hcp Y (P63/mmc), (10-11) surface, 10.9 Å film
functional: WC
computed electronic band gap: 0.0 eV
lab value: bulk Y (α, P63/mmc): band gap = 0 eV (a metal, no gap)

tetragonal CuBiSeO (P4/nmm, #129), (1 0 0)-oriented surface, 7.7 Å film
functional: GLLB-SC
computed electronic band gap: 1.5 eV
lab value: bulk CuBiSeO (tetragonal ZrCuSiAs type, P4/nmm): band gap = 0.8 eV (powder, 300 K, UV-Vis diffuse reflectance)

tetragonal Cu2Zn intermetallic (I4/mmm, #139)
functional: DFT-PBEsol
computed electronic band gap: 0.0 eV

monoclinic tantalum vanadium oxide (TaVO5) (P2_1/m, #11), (0 1 0)-oriented surface, 7.5 Å film
functional: r2SCANh
computed electronic band gap: 2.8 eV

YAlO3 (R-3c)
functional: DFT-r2SCAN
computed electronic band gap: 5.7 eV

ZnTe (F-43m)
functional: HSE06@PBE
computed electronic band gap: 2.4 eV
lab value: band gap = 2.2 eV (cubic, 298 K)

rhombohedral indium selenide (InSe) (R3m, #160), atomically thin sheet, 1 layer
functional: PBE+D4
computed electronic band gap: 1.6 eV
lab value: InSe (R3m): band gap = 1.67 eV (nanostructure, 3 layers, 300 K, Photoluminescence)

orthorhombic Na2CsBO3 (Pmmn, #59), (1 0 0)-oriented surface, 11.7 Å film
functional: HSE06@PBE
computed electronic band gap: 3.8 eV